Q: What does DFT-PBEsol give for Ag2CdGeS2Se2 in Fmm2 (remark: without LO-TO splitting)?
A: The top optical phonon is 339 cm⁻¹.

Q: What does DFT-PBEsol give for Sc3Pd2Al4 in P-6 (remark: without LO-TO splitting)?
A: The top optical phonon is 331 cm⁻¹.

Task: estimate the DFT-PBEsol result for NbPd in P4/mmm (remark: without LO-TO splitting).
Answer: top optical phonon 205 cm⁻¹

Task: estimate the DFT-PBEsol result for Sr2FeNbO6 in C2/m (remark: not the ground state; without LO-TO splitting).
Answer: top optical phonon 771 cm⁻¹

Task: estimate the PET-OMAD-S (machine-learned potential) result for BaCaCu2As2 in P-3m1 (remark: without LO-TO splitting).
Answer: top optical phonon 205 cm⁻¹

Q: What does DFT-PBEsol give for BaCa2Cd in Cmcm (remark: without LO-TO splitting)?
A: The top optical phonon is 161 cm⁻¹.

Q: What does DFT (r2SCAN) give for Sr2BiI in P4/mmm (remark: without LO-TO splitting)?
A: The top optical phonon is 130 cm⁻¹.

Task: estimate the SevenNet-l3i5 (machine-learned potential) result for AgCu2TiSe4 in I-42m (remark: without LO-TO splitting).
Answer: top optical phonon 298 cm⁻¹

Task: estimate the MEAM (force field) result for MoPt4 in I4/m (remark: without LO-TO splitting).
Answer: top optical phonon 189 cm⁻¹

Task: estimate the DFT-PBEsol result for InB3AsSb3 in Amm2 (remark: without LO-TO splitting).
Answer: top optical phonon 582 cm⁻¹

Q: What does DFT-PBEsol give for ZnS in P3m1 (under 2 GPa) (remark: without LO-TO splitting)?
A: The top optical phonon is 349 cm⁻¹.
As measured, ZnS (F-43m) at ambient pressure has a highest zone-centre phonon of 277.5 cm⁻¹ (16 K, Raman scattering).

Q: What does DFT-PBEsol give for TiPdS2 in P-6m2 (remark: without LO-TO splitting)?
A: The top optical phonon is 489 cm⁻¹.

Task: estimate the MACE-MPA-0 (machine-learned potential) result for Ti5In4Al in P4/mmm (remark: without LO-TO splitting).
Answer: top optical phonon 292 cm⁻¹

Q: What does DFT-PBEsol give for In4SnTe4 in Pa-3 (remark: without LO-TO splitting)?
A: The top optical phonon is 187 cm⁻¹.

Q: What does MACE-MPA-0 (machine-learned potential) give for Mn4CdGaC2 in P-6m2 (remark: without LO-TO splitting)?
A: The top optical phonon is 519 cm⁻¹.

Task: estimate the PET-OMAD-S (machine-learned potential) result for HfTa in Pm-3m (remark: without LO-TO splitting).
Answer: top optical phonon 140 cm⁻¹

Task: estimate the PET-OMat-S (machine-learned potential) result for TiTa4Cr5 in P4/mmm (remark: without LO-TO splitting).
Answer: top optical phonon 269 cm⁻¹

Q: What does DFT-PBEsol give for Rb2SnSb2 in Ibam (remark: without LO-TO splitting)?
A: The top optical phonon is 186 cm⁻¹.

Q: What does DFT-PBEsol give for CaLaPTe in R3m (remark: without LO-TO splitting)?
A: The top optical phonon is 235 cm⁻¹.

Q: What does r2SCAN+D3(BJ)-ATM give for HgHfN2 in P3m1 (remark: without LO-TO splitting)?
A: The top optical phonon is 672 cm⁻¹.

Task: estimate the DFT-PBEsol result for Tl2LiAlH6 in Fm-3m (remark: without LO-TO splitting).
Answer: top optical phonon 1447 cm⁻¹

Q: What does vdW-DF2 give for C2H3N in P2_1/c (under 6 GPa) (remark: without LO-TO splitting)?
A: The top optical phonon is 3107 cm⁻¹.
When C2H3N (P21/c) at ambient pressure is measured, the highest zone-centre phonon is 3000 cm⁻¹ (81 K, infrared transmission).

Q: What does MACE-MPA-0 (machine-learned potential) give for Ba2Ga2O5 in Imma (remark: without LO-TO splitting)?
A: The top optical phonon is 816 cm⁻¹.

Task: estimate the MACE-MPA-0 (machine-learned potential) result for LiBiO3 in R3c (remark: without LO-TO splitting).
Answer: top optical phonon 617 cm⁻¹

Q: What does DFT-PBEsol give for Ta3Pt2Ni in P2_1/m (remark: without LO-TO splitting)?
A: The top optical phonon is 243 cm⁻¹.

Q: What does DFT-PBEsol give for YAlCO in R-3m (remark: without LO-TO splitting)?
A: The top optical phonon is 751 cm⁻¹.

Task: estimate the DFT-PBEsol result for LaGeTaO6 in P4_2nm (remark: without LO-TO splitting).
Answer: top optical phonon 799 cm⁻¹

Task: estimate the SevenNet-0 (machine-learned potential) result for Co3IrGe4 in C2/m (remark: without LO-TO splitting).
Answer: top optical phonon 273 cm⁻¹

Task: estimate the DFT-PBEsol result for Sc2AuIn8 in P4/mmm (remark: without LO-TO splitting).
Answer: top optical phonon 178 cm⁻¹

Q: What does DFT-PBEsol give for Cu4UO5 in I4/m (remark: without LO-TO splitting)?
A: The top optical phonon is 636 cm⁻¹.

Task: estimate the SevenNet-0 (machine-learned potential) result for Pb2ZnSnS4 in Pmm2 (remark: without LO-TO splitting).
Answer: top optical phonon 238 cm⁻¹

Q: What does MACE-MPA-0 (machine-learned potential) give for NbVZr2Ti4As4 in Amm2 (remark: without LO-TO splitting)?
A: The top optical phonon is 318 cm⁻¹.